| compound | symmetry | method | remark | result | experiment |
|---|---|---|---|---|---|
| LaNiRuSi2 | I-4m2, #119 | HSE06 hybrid DFT | - | elastic stiffness constant C33 151.3 GPa; elastic stiffness constant C44 109.5 GPa; νH 0.218; polycrystalline longitudinal elastic wave velocity vl 6.001 km/s; aggregate shear-wave velocity VS 3.603 km/s; elastic Debye temperature θD 462.8 K | - |
| Nb2Ru3Co | R-3m, #166 | HSE06 hybrid DFT | - | elastic stiffness constant C33 466.5 GPa; elastic stiffness constant C44 106.2 GPa; νH 0.337; polycrystalline longitudinal elastic wave velocity vl 6.331 km/s; aggregate shear-wave velocity VS 3.140 km/s; elastic Debye temperature θD 431.3 K | - |
| NbTiSi | I4/mmm, #139 | DFT (PBEsol) | - | elastic stiffness constant C33 349.8 GPa; elastic stiffness constant C44 99.47 GPa; νH 0.284; polycrystalline longitudinal elastic wave velocity vl 6.963 km/s; aggregate shear-wave velocity VS 3.825 km/s; elastic Debye temperature θD 510.0 K | - |
| Cs2HgF5 | P4/mmm, #123 | DFT (PBEsol) | - | elastic stiffness constant C33 44.17 GPa; elastic stiffness constant C44 5.64 GPa; νH 0.348; polycrystalline longitudinal elastic wave velocity vl 2.182 km/s; aggregate shear-wave velocity VS 1.053 km/s; elastic Debye temperature θD 123.7 K | - |
| Hf4InGaN2 | P-6m2 | DFT (PBEsol) | - | elastic stiffness constant C33 264.8 GPa; elastic stiffness constant C44 113.1 GPa; νH 0.242; polycrystalline longitudinal elastic wave velocity vl 4.969 km/s; aggregate shear-wave velocity VS 2.900 km/s; elastic Debye temperature θD 381.9 K | - |
| Nb5VC6 | P-3m1 | DFT (PBEsol) | - | elastic stiffness constant C33 545.1 GPa; elastic stiffness constant C44 250.2 GPa; νH 0.228; polycrystalline longitudinal elastic wave velocity vl 8.879 km/s; aggregate shear-wave velocity VS 5.273 km/s; elastic Debye temperature θD 790.1 K | - |
| Y3CuAl3Sn2 | P-62m, #189 | DFT (PBEsol) | - | elastic stiffness constant C33 144.8 GPa; elastic stiffness constant C44 67.52 GPa; νH 0.251; polycrystalline longitudinal elastic wave velocity vl 5.041 km/s; aggregate shear-wave velocity VS 2.907 km/s; elastic Debye temperature θD 346.9 K | - |
| Hf2MoAl3 | R-3m, #166 | DFT (PBEsol) | - | elastic stiffness constant C33 269.4 GPa; elastic stiffness constant C44 103.0 GPa; ħω_p (directional average) 3.624 eV; ab-plane unscreened plasma frequency 3.031 eV; Drude plasma energy ħω_p along the c axis 4.585 eV; orientation-averaged ρλ product 14.45 10⁻¹⁶ Ω m² | - |
| BaRuIrGe2 | I-4m2 | DFT (PBEsol) | - | elastic stiffness constant C33 84.45 GPa; elastic stiffness constant C44 60.65 GPa; ħω_p (directional average) 3.572 eV; ab-plane unscreened plasma frequency 2.968 eV; Drude plasma energy ħω_p along the c axis 4.546 eV; orientation-averaged ρλ product 20.43 10⁻¹⁶ Ω m² | - |
| AgBiF4 | P4/mmm, #123 | DFT-LDA | - | elastic stiffness constant C33 121.8 GPa; elastic stiffness constant C44 19.01 GPa; νH 0.370; polycrystalline longitudinal elastic wave velocity vl 4.158 km/s; aggregate shear-wave velocity VS 1.886 km/s; elastic Debye temperature θD 261.2 K | - |
| Zr2InZn6 | P6/mmm | DFT (PBEsol) | - | elastic stiffness constant C33 107.6 GPa; elastic stiffness constant C44 52.77 GPa; νH 0.301; polycrystalline longitudinal elastic wave velocity vl 4.556 km/s; aggregate shear-wave velocity VS 2.431 km/s; elastic Debye temperature θD 315.0 K | - |
| TaPt4 | I4/m | DFT (PBEsol) | - | elastic stiffness constant C33 393.0 GPa; elastic stiffness constant C44 138.5 GPa; νH 0.336; polycrystalline longitudinal elastic wave velocity vl 4.539 km/s; aggregate shear-wave velocity VS 2.258 km/s; elastic Debye temperature θD 303.6 K | - |
| Sc2Te | P4/nmm, #129 | DFT (PBEsol) | - | elastic stiffness constant C33 74.80 GPa; elastic stiffness constant C44 46.44 GPa; νH 0.250; polycrystalline longitudinal elastic wave velocity vl 4.738 km/s; aggregate shear-wave velocity VS 2.735 km/s; elastic Debye temperature θD 311.4 K | - |
| Ni2AuIn | P4/mmm, #123 | DFT (PBEsol) | - | elastic stiffness constant C33 210.2 GPa; elastic stiffness constant C44 98.61 GPa; νH 0.325; polycrystalline longitudinal elastic wave velocity vl 4.550 km/s; aggregate shear-wave velocity VS 2.316 km/s; elastic Debye temperature θD 319.5 K | - |
| Ti3RhZn2 | P4mm | r2SCAN meta-GGA | - | elastic stiffness constant C33 165.0 GPa; elastic stiffness constant C44 110.1 GPa; νH 0.314 | - |
| In2Al4N3As3 | P3m1, #156 | DFT (PBEsol) | - | elastic stiffness constant C33 185.0 GPa; elastic stiffness constant C44 33.10 GPa; νH 0.331; estimated Vickers hardness (empirical correlation) 5.475 GPa; polycrystalline longitudinal elastic wave velocity vl 5.541 km/s; aggregate shear-wave velocity VS 2.783 km/s | - |
| Ti3TaIn2C2 | P3m1, #156 | DFT (PBEsol) | - | elastic stiffness constant C33 267.6 GPa; elastic stiffness constant C44 103.3 GPa; νH 0.218; polycrystalline longitudinal elastic wave velocity vl 6.010 km/s; aggregate shear-wave velocity VS 3.610 km/s; elastic Debye temperature θD 484.6 K | - |
| Ru5Pt | P-62m, #189 | DFT (PBEsol) | - | elastic stiffness constant C33 682.1 GPa; elastic stiffness constant C44 147.2 GPa; ħω_p (directional average) 5.085 eV; ab-plane unscreened plasma frequency 4.113 eV; Drude plasma energy ħω_p along the c axis 6.614 eV; orientation-averaged ρλ product 9.104 10⁻¹⁶ Ω m² | - |
| NaLiMgS2 | P3m1 | DFT (PBEsol) | - | elastic stiffness constant C33 53.03 GPa; elastic stiffness constant C44 20.48 GPa; νH 0.260; polycrystalline longitudinal elastic wave velocity vl 5.745 km/s; aggregate shear-wave velocity VS 3.270 km/s; elastic Debye temperature θD 403.7 K | - |
| HfZr3Mo4N4 | I4mm, #107 | DFT (PBEsol) | - | elastic stiffness constant C33 495.7 GPa; elastic stiffness constant C44 117.4 GPa; νH 0.264; polycrystalline longitudinal elastic wave velocity vl 7.024 km/s; aggregate shear-wave velocity VS 3.978 km/s; elastic Debye temperature θD 558.6 K | - |
| CrCu5 | P4/mmm, #123 | DFT (PBEsol) | not the ground state; doubtful | elastic stiffness constant C33 253.3 GPa; elastic stiffness constant C44 101.7 GPa; νH 0.341; polycrystalline longitudinal elastic wave velocity vl 5.498 km/s; aggregate shear-wave velocity VS 2.700 km/s; elastic Debye temperature θD 402.6 K | - |
| Li2BaSiO4 | I-42m, #121 | DFT (PBEsol) | - | elastic stiffness constant C33 131.0 GPa; elastic stiffness constant C44 29.11 GPa; νH 0.321; polycrystalline longitudinal elastic wave velocity vl 5.778 km/s; aggregate shear-wave velocity VS 2.970 km/s; elastic Debye temperature θD 430.4 K | - |
| hcp Re | P6_3/mmc, #194 | DFT (PBEsol) | - | elastic stiffness constant C33 711.7 GPa; elastic stiffness constant C44 173.1 GPa; νH 0.301; polycrystalline longitudinal elastic wave velocity vl 5.517 km/s; aggregate shear-wave velocity VS 2.943 km/s; elastic Debye temperature θD 400.8 K | C33 683.5 GPa (hexagonal, single crystal, 298 K), C44 161 GPa (single crystal), Poisson's ratio 0.296 (hcp), longitudinal speed of sound 5.36 km/s (298 K), transverse speed of sound 2930 m/s (hcp), Debye temperature 430 K (hcp) |
| MgY2ScP | P4/mmm, #123 | HSE06 hybrid DFT | - | elastic stiffness constant C33 145.3 GPa; elastic stiffness constant C44 33.54 GPa; νH 0.220; polycrystalline longitudinal elastic wave velocity vl 5.984 km/s; aggregate shear-wave velocity VS 3.587 km/s; elastic Debye temperature θD 388.5 K | - |
| Sn3Ge4 | R-3m | DFT (PBEsol) | - | elastic stiffness constant C33 105.7 GPa; elastic stiffness constant C44 28.07 GPa; νH 0.260; estimated Vickers hardness (empirical correlation) 4.644 GPa; polycrystalline longitudinal elastic wave velocity vl 4.142 km/s; aggregate shear-wave velocity VS 2.361 km/s | - |
| Ca2CoPtN | P4/mmm | r2SCAN meta-GGA | - | elastic stiffness constant C33 349.7 GPa; elastic stiffness constant C44 34.84 GPa; ħω_p (directional average) 3.857 eV; ab-plane unscreened plasma frequency 1.739 eV; Drude plasma energy ħω_p along the c axis 6.212 eV; orientation-averaged ρλ product 18.35 10⁻¹⁶ Ω m² | - |
| Ba3TiSn2O9 | P-3m1, #164 | HSE06 hybrid DFT | - | elastic stiffness constant C33 318.2 GPa; elastic stiffness constant C44 102.6 GPa; νH 0.238; polycrystalline longitudinal elastic wave velocity vl 6.704 km/s; aggregate shear-wave velocity VS 3.929 km/s; elastic Debye temperature θD 544.5 K | - |
| BaCaZn2Si2 | P-3m1, #164 | HSEsol | - | elastic stiffness constant C33 64.10 GPa; elastic stiffness constant C44 42.07 GPa; νH 0.185; polycrystalline longitudinal elastic wave velocity vl 5.084 km/s; aggregate shear-wave velocity VS 3.161 km/s; elastic Debye temperature θD 363.5 K | - |
| Sc2YN3 | P-3m1, #164 | DFT (PBEsol) | - | elastic stiffness constant C33 399.8 GPa; elastic stiffness constant C44 147.8 GPa; νH 0.200; polycrystalline longitudinal elastic wave velocity vl 8.825 km/s; aggregate shear-wave velocity VS 5.403 km/s; elastic Debye temperature θD 771.4 K | - |
| KPd2P2 | I4/mmm, #139 | DFT (PBEsol) | - | elastic stiffness constant C33 36.38 GPa; elastic stiffness constant C44 15.54 GPa; ħω_p (directional average) 5.017 eV; ab-plane unscreened plasma frequency 6.069 eV; Drude plasma energy ħω_p along the c axis 1.353 eV; orientation-averaged ρλ product 13.01 10⁻¹⁶ Ω m² | - |
| Zr2MoSe3Te3 | P3m1, #156 | rVV10 | - | elastic stiffness constant C33 47.34 GPa; elastic stiffness constant C44 15.88 GPa; νH 0.230 | - |
| MnCrAl | P4/nmm | DFT (PBEsol) | - | elastic stiffness constant C33 307.1 GPa; elastic stiffness constant C44 144.3 GPa; νH 0.244; polycrystalline longitudinal elastic wave velocity vl 7.788 km/s; aggregate shear-wave velocity VS 4.531 km/s; elastic Debye temperature θD 659.1 K | - |